DFT results

- Mn3Co4Ga [I4/mmm]: DFT (r2SCAN) site magnetic moment (max.) 3.12 μB, saturation magnetization 1.55 T, absolute value of the spin polarization at EF 72 %
- TcCoAl [I4mm]: DFT (r2SCAN) site magnetic moment (max.) 1.20 μB, saturation magnetization 0.391 T, absolute value of the spin polarization at EF 63 %, E(lowest non-FM order) − E(FM) 26 meV per magnetic atom
- C11b FeAl2: DFT (r2SCAN) site magnetic moment (max.) 0.90 μB, saturation magnetization 0.00 T, absolute value of the spin polarization at EF 0.00 %, E(lowest non-FM order) − E(FM) -18 meV per magnetic atom
- Ti2NbO6 [P-31m]: DFT (r2SCAN) site magnetic moment (max.) 0.25 μB, saturation magnetization 0.12 T, absolute value of the spin polarization at EF 91 %, E(lowest non-FM order) − E(FM) 10 meV per magnetic atom
- Sc3MnC4 [Immm]: DFT (r2SCAN) site magnetic moment (max.) 2.56 μB, saturation magnetization 0.00 T, absolute value of the spin polarization at EF 0.00 %, E(lowest non-FM order) − E(FM) -43 meV per magnetic atom
- YFe4Si2 [Pnnm]: DFT (r2SCAN) site magnetic moment (max.) 2.58 μB, saturation magnetization 1.072 T, absolute value of the spin polarization at EF 24 %, E(lowest non-FM order) − E(FM) 8 meV per magnetic atom
- La2MgNi16 [R3m]: DFT (r2SCAN) site magnetic moment (max.) 0.57 μB, saturation magnetization 0.33 T, absolute value of the spin polarization at EF 67 %, E(lowest non-FM order) − E(FM) 27 meV per magnetic atom
- NiGeTeO6 [P312]: r²SCAN+U site magnetic moment (max.) 1.76 μB, saturation magnetization 0.00 T, E(lowest non-FM order) − E(FM) -6 meV per magnetic atom
- Co4GeB [Pnma]: DFT (r2SCAN) (remark: the magnetic order is undecided) site magnetic moment (max.) 1.46 μB, saturation magnetization 0.00 T, absolute value of the spin polarization at EF 0.00 %, E(lowest non-FM order) − E(FM) -2 meV per magnetic atom
- ZrCoZn [Imma]: DFT (r2SCAN) site magnetic moment (max.) 1.67 μB, saturation magnetization 0.22 T, absolute value of the spin polarization at EF 4 %, E(lowest non-FM order) − E(FM) 45 meV per magnetic atom
- MnCoGa [I4mm]: DFT (r2SCAN) site magnetic moment (max.) 3.54 μB, saturation magnetization 1.517 T, absolute value of the spin polarization at EF 100 %, E(lowest non-FM order) − E(FM) 53 meV per magnetic atom
- double perovskite Gd2ZnTiO6: DFT (r2SCAN) site magnetic moment (max.) 6.85 μB, saturation magnetization 0.00 T, E(lowest non-FM order) − E(FM) -2 meV per magnetic atom
- EuTi2Sb2O [P4/mmm]: DFT (r2SCAN) site magnetic moment (max.) 6.92 μB, saturation magnetization 0.55 T, absolute value of the spin polarization at EF 27 %, E(lowest non-FM order) − E(FM) 13 meV per magnetic atom
- ScCrC2 [P6_3/mmc]: r²SCAN+rVV10 site magnetic moment (max.) 1.16 μB, saturation magnetization 0.00 T, absolute value of the spin polarization at EF 0.00 %, E(lowest non-FM order) − E(FM) -65 meV per magnetic atom
- VCrSi4 [P2]: DFT (r2SCAN) site magnetic moment (max.) 0.92 μB, saturation magnetization 0.15 T, absolute value of the spin polarization at EF 71 %, E(lowest non-FM order) − E(FM) 9 meV per magnetic atom
- Fe13Ge3 [Pm-3m]: DFT (r2SCAN) site magnetic moment (max.) 2.89 μB, saturation magnetization 2.02 T, absolute value of the spin polarization at EF 48 %, E(lowest non-FM order) − E(FM) 101 meV per magnetic atom
- CaLa2Bi2 [Pnma]: DFT (r2SCAN) site magnetic moment (max.) 0.29 μB, saturation magnetization 0.12 T, absolute value of the spin polarization at EF 61 %, E(lowest non-FM order) − E(FM) 5 meV per magnetic atom
- ZrTi2Sb [P4_2/mmc]: DFT (r2SCAN) site magnetic moment (max.) 0.78 μB, saturation magnetization 0.00 T, absolute value of the spin polarization at EF 0.00 %, E(lowest non-FM order) − E(FM) -10 meV per magnetic atom
- Sr2NiNbO6 [I4/m]: DFT (r2SCAN) (remark: the magnetic order is undecided) site magnetic moment (max.) 0.92 μB, saturation magnetization 0.00 T, absolute value of the spin polarization at EF 0.00 %, E(lowest non-FM order) − E(FM) -1 meV per magnetic atom
- Fe5SiB2 [I4/mcm]: DFT (r2SCAN) site magnetic moment (max.) 2.57 μB, saturation magnetization 1.664 T, absolute value of the spin polarization at EF 38 %, E(lowest non-FM order) − E(FM) 32 meV per magnetic atom; vs experiment: saturation moment per atom = 1.169 μB (tetragonal Cr5B3-type, powder, 10 K, M(H) magnetisation)
- TiMnFe4 [P3m1]: DFT (r2SCAN) site magnetic moment (max.) 3.37 μB, saturation magnetization 1.80 T, absolute value of the spin polarization at EF 55 %, E(lowest non-FM order) − E(FM) 74 meV per magnetic atom
- Ti3Ni2Zn3 [P4/mmm]: DFT (r2SCAN) site magnetic moment (max.) 0.71 μB, saturation magnetization 0.00 T, absolute value of the spin polarization at EF 0.00 %, E(lowest non-FM order) − E(FM) -8 meV per magnetic atom
- Fe3In [Pmmn]: DFT (r2SCAN) site magnetic moment (max.) 2.85 μB, saturation magnetization 1.649 T, absolute value of the spin polarization at EF 39 %, E(lowest non-FM order) − E(FM) 32 meV per magnetic atom
- Fe5Ni6Ge [P4/mmm]: DFT (r2SCAN) site magnetic moment (max.) 3.00 μB, saturation magnetization 1.537 T, absolute value of the spin polarization at EF 59 %, E(lowest non-FM order) − E(FM) 29 meV per magnetic atom